According to r2SCAN meta-GGA, ferroelectric LiNbO3 (R3c) (+2.4% uniaxial strain along [0001]) (remark: without LO-TO splitting) has a top optical phonon of 883 cm-1. In experiments on unstrained LiNbO3 (R-3), the highest zone-centre phonon is 738 cm⁻¹ (powder, Raman scattering).
At the BEEF-vdW level, In3Nb (I4/mmm, no. 139) shows a volume of 22 Å³/atom.
According to GGA-PBEsol, ZnHgSeS (Cc, no. 9) has an energy of formation of -0.5 eV/atom.
According to DFT-LDA, SnRh2Mg4Ge (P-6m2, no. 187) has a density of states within about 0.2 eV of the Fermi level of 0.357 states/eV per atom.
According to AM05, InNaS2 (R3m, no. 160) (fixed NaScS2 cell) has a calculated smallest direct gap of 2.194 eV.
According to DFT-LDA, beta-NiS has a calculated band gap of 0.0 eV. Experiment gives NiS (hexagonal NiAs-type, low-temperature phase, P63/mmc) a band gap of 0.15 eV (single crystal, optical reflectivity).
According to GGA-PBEsol, Fe4Mo (Fmmm, no. 69) (remark: doubtful: it relaxed to a cell whose proportions differ from the given one's by over 8%) has a volume of 12 Å³/atom.
At the PET-MAD-S 1.6 (machine-learned potential) level, Ta2ZrVGe2 (I4mm, no. 107) (remark: without LO-TO splitting) shows a top optical phonon of 287 cm-1.
According to r2SCAN meta-GGA, MgYAu2Cd2 (P-3m1) has a calculated band gap of 0.0 eV.
According to GGA-PBEsol, rock salt CaO (biaxially strained by -0.8% in the (111) plane) has an energy relative to the unstrained cell of 1.347 meV/atom and a mean in-plane stress, positive in tension of -2.014 GPa.
At the r²SCAN+rVV10 level, MnCuYGe2 (I-4m2, no. 119) (under uniaxial strain of -0.75% in the [110] direction) shows a net moment of 0.7 μB/atom.
According to DFT-LDA, W (Pm-3n, no. 223) has a volume of 16 Å³/atom. When it is measured, the volume is 16.42 Å³/atom (diffraction).
According to GGA-PBEsol, Mg2Sr3BaSb3As (Cm, no. 8) has an energy of formation of -1.0 eV/atom.
According to r²SCAN+D3(BJ)-ATM, In3BP3As (R3m, no. 160) has an energy of formation of 0.0 eV/atom.
According to HSE06 hybrid DFT, GaInCu2S4 (I-4, no. 82) ([001], [110] shear strain component = +3.6%) has a mean distance to the nearest neighbour of 2.327 Å, a shortest distance from Cu to its first shell of neighbours of 2.323 Å and a longest distance from Cu to its first shell of neighbours of 2.352 Å.
At the GGA-PBEsol level, ZnCa4O5 (I4, no. 79) (remark: doubtful) shows a hole mass (harmonic mean over directions) of 2.373 m_e.